Computed values

Experiment gives CaCl2 (Pnnm) a volume of 28.09 Å³/atom (diffraction). When cubic CaCl₂ (calcium chloride) (No. 225) is calculated with r²SCAN, the volume per atom is 25.0 A^3/atom.